DFT results

At the r2SCAN+rVV10 level, rhombohedral indium sulfide (In₂S₃) (space group No. 166) (under biaxial strain of +1.5% in the (0001) plane) shows a lowest Γ-point phonon frequency excluding acoustic modes (imaginary reported as negative) of -94.01 cm^-1.

At the PBE level, germanium-I shows a volume per atom of 23.9 Å³/atom. In experiments on it, the volume is 22.63 Å³/atom (298 K, diffraction).

According to GFN1-xTB (tight binding), Ge3Sn (space group P-3m1) (-0.8% biaxial strain in the (0001) plane) has a volume per atom of 26.1 Å³/atom.

According to SevenNet-l3i5 (machine-learned potential), wurtzite indium phosphide (space group No. 186) (remark: without LO-TO splitting) has a maximum zone-center phonon frequency (no LO-TO splitting) of 332 cm^-1. In experiments on InP (F-43m), the highest zone-centre phonon is 304 cm⁻¹ (at room temperature, by Raman scattering, on a single crystal).

At the PBE level, β-AgLi (space group No. 221) shows a D_calc of 5.921 g/cc, a mean nearest-neighbour (NN) spacing of 2.755 Å, a cell parameter a of 3.181 Å and a mean Li-site bond distance (CN = 8) of 2.755 Å. In the lab, it shows a density of 5.99 g/cm³ (CsCl type) and a = 3.174 Å (cubic).

According to PBE, a sheet of WReO6 (remark: doubtful) has an electronic DOS in a window of about ±0.2 eV centered on the Fermi energy of 0.239 states/eV per atom.

At the PBE level, L12 Ni3Pt (space group Pm-3m) (+1.5% biaxial strain in the (001) plane) shows a net magnetic moment μ of 0.62 Bohr magnetons per atom. As measured, unstrained Ni3Pt (Cu3Au type (L1_2), ordered, Pm-3m) has a saturation moment per atom of 0.38 μB (annealed, ordered; extrapolated to 0 K).

According to PBEsol, cubic FeCuMn₄O₈ (space group No. 216) has a volume per atom of 9.7 Å³/atom.

According to PBEsol, BaSrHfSnO6 (space group F-43m) has a volume per atom of 13.9 Å³/atom.

According to r2SCAN+rVV10, a 2D sheet of ordered W₀.₅Mo₀.₅S₂ (uniaxial ε = +3.2% along the shortest lattice translation) has an ionization potential (IP) of 5.98 eV.

At the GFN1-xTB (tight binding) level, α-silicon nitride shows a calculated energy band gap of 4.78 eV. In the lab, it shows an optical gap of 5.6 eV (powder, diffuse reflectance edge).

According to MACE-MPA-0 (machine-learned potential), GaAlNSb (space group Pmc21) (remark: doubtful: it relaxed to a cell whose proportions differ from the given one's by over 8%) has an enthalpy of formation of -0.32 eV/atom.

According to PBEsol, ScAuGe (space group P63mc) (remark: doubtful) has an electronic DOS in a window of about ±0.2 eV centered on the Fermi energy of 0.182 states/eV per atom.

According to PET-OMAD-S (machine-learned potential), ZrTi3Si3Ge (space group Pm) (+1.5% biaxial strain in the (010) plane) has a volume per atom of 15.8 Å³/atom.

At the MS2 level, ThO2 (space group Pnma) shows a calculated energy band gap of 3.70 eV. Experimentally, ThO2 (fluorite (cubic), Fm-3m) has a band gap of 5.4 eV (single crystal, spectroscopic ellipsometry).

According to PBEsol, PdFe (space group C2/m) has a mean Pd-site bond distance (CN = 12) of 2.682 Å.

At the PBE+U level, Rb2EuIn7 (space group Cmcm) shows an enthalpy of formation of -0.24 eV/atom.

According to PBE0, triclinic TaVMoO₈ (space group No. 1) (ordered P1 structure with 100% unlike-atom pairs) (remark: doubtful: the cells may differ in a second way, such as a distortion that only some of them made, so their differences needn't come from the stated change) has a calculated energy band gap of 3.19 eV.

At the PBE level, monoclinic Pb₃Si₃N₈ (space group No. 6) shows a D_calc of 6.790 g/cc, a mean nearest-neighbour (NN) spacing of 1.865 Å, a cell parameter a of 8.215 Å, a unit cell dimension b of 3.195 Å, a lattice parameter c of 8.644 Å and a conventional unit-cell parameter β of 118.1 °.

According to PBEsol, monoclinic Ni₃Ag₃Bi₂ (space group No. 6) has an enthalpy of formation of 0.16 eV/atom.

According to r2SCAN+rVV10, Ba2BiTaO6 (space group Pmm2) has a volume per atom of 17.3 Å³/atom.

At the PET-MAD-S 1.6+D3(BJ) (machine-learned potential) level, TiSiO4 (space group P21/c) shows a volume per atom of 8.9 Å³/atom.

According to AM05, monoclinic ZrVSi₄ (space group No. 13) has a calculated energy band gap of 0.00 eV.

At the PBE+D3(BJ) level, W2MoReTe8 (space group Pm) shows a volume per atom of 24.4 Å³/atom.

According to PBEsol, Sn2GeSi2 (space group R3m) has an enthalpy of formation of 0.12 eV/atom.

At the PBEsol level, orthorhombic TiHf₂VSi₄ (space group No. 47) shows a calculated energy band gap of 0.00 eV.

According to r2SCAN, tetragonal tungsten trisulfide (WS₃) (space group No. 129) (remark: doubtful: it includes the strain energy of another functional's geometry) has an enthalpy of formation of -0.11 eV/atom.

At the revTPSS level, orthorhombic TaRuIrCo (space group No. 47) (under biaxial strain of -1.5% in the (100) plane) shows an electronic DOS in a window of about ±0.2 eV centered on the Fermi energy of 0.756 states/eV per atom and a mean magnitude of the group velocity on the Fermi surface of 4.245 10⁵ m/s.

At the RPBE level, a 2D sheet of Ga₂SeTe₂ shows a work function Φ of 5.01 eV.

At the HSE06+D3(BJ) level, monoclinic TiSiN₂O (space group No. 9) (under biaxial strain of +1.2% in the (001) plane) shows a calculated lowest direct bandgap of 3.734 eV.

According to PBE+D3(BJ), hexagonal AlB₅N₆ (space group No. 189) (under 1 GPa) has a volume per atom of 9.2 Å³/atom.

According to PBE+U, monoclinic NaLiV₄O₁₀ (space group No. 6) has a calculated k-mesh bandgap (can be wider than the actual bandgap, values under 0.1 eV given as 0) of 1.17 eV.